Within PBE+D3(BJ), Al2SeS (Cm) is found to have a calculated band gap of 1.25 eV.
AgCd2CCl (P4/mmm) was studied in PBE, where its formation energy equals 0.28 eV/atom.
Pd3NiGe2Si2 (Pm) was studied in PBEsol, where its formation energy equals -0.53 eV/atom.
Within PBE, FeGa2Te4 (P-42m) (at 6 gigapascals) (remark: doubtful) is found to have a density of states within about 0.4 eV of the Fermi level of 0.402 states/eV per atom.
Within vdW-DF, Nb2Mo2CN3 (P3m1) is found to have a volume of 11.0 Å³/atom.
Within HSE06@PBE, Ba2BiTaO6 (Pmm2) is found to have a calculated smallest direct gap of 3.427 eV. As measured, Ba2BiTaO6 (R-3) has a band gap of 3.2 eV (film, 40 nm, optical absorption).
Li5ClBr4 (I4/mmm) was studied in r2SCAN (remark: doubtful: it includes the strain energy of another functional's geometry), where its formation energy equals -1.87 eV/atom.
A sheet of TaSnS4 (+1.5% uniaxial strain in its plane, at right angles to a shortest lattice vector, other dimensions held) was studied in LDA, where its work function equals 5.77 eV.
Within PBEsol, breithauptite (nickel antimonide) (ε_biax = +2% in the (0001) plane, all other strains zero) is found to have a mean distance to the nearest neighbour of 2.585 Å, a shortest distance from Ni to its first shell of neighbours of 2.539 Å and a longest distance from Ni to its first shell of neighbours of 2.631 Å.
Within r2SCAN, CdZn3SeTe3 (P3m1) (at 3 GPa) is found to have a hole mass (harmonic mean over directions) of 0.318 m_e.
Within PBEsol, FeIrPd2 (Fm-3m) is found to have a density of 13.54 g/cm³, a mean distance to the nearest neighbour of 2.638 Å, a lattice constant a of 6.092 Å and a mean distance from the Ir site to its 8 nearest neighbours of 2.638 Å.
Within SevenNet-l3i5 (machine-learned potential), Sc2AlPAs2 (P-6m2) (remark: doubtful: it relaxed to a cell whose proportions differ from the given one's by over 8%) is found to have a volume of 30.2 Å³/atom.
Within SevenNet-0 (machine-learned potential), Ba2NaRuO6 (Fm-3m) is found to have a longitudinal speed of sound in a polycrystal of 4.686 km/s, a transverse speed of sound in a polycrystal of 2.501 km/s and an elastic Debye temperature of 340.3 K.
CoZnTe2 (P-4m2) (+3% biaxial strain in the (001) plane, other dimensions held) was studied in PBEsol, where its highest zone-centre vibration of the computed cell equals 220.0 cm⁻¹, its largest spin moment on one atom equals 1.771 μB, its energy relative to the unstrained cell equals 15.54 meV/atom and its mean in-plane stress, positive in tension equals 3.059 GPa.
Within PET-OMat-S (machine-learned potential), Mn2GeMoO7 (Cm) is found to have a volume of 13.7 Å³/atom.
Within GW (G0W0 from PBE), cubic perovskite strontium titanium oxide ([001] axis strained uniaxially by +1%) is found to have a calculated smallest direct gap of 3.527 eV. Experiment gives unstrained SrTiO3 (cubic perovskite, Pm-3m) a smallest direct gap of 3.75 eV (Γ-Γ).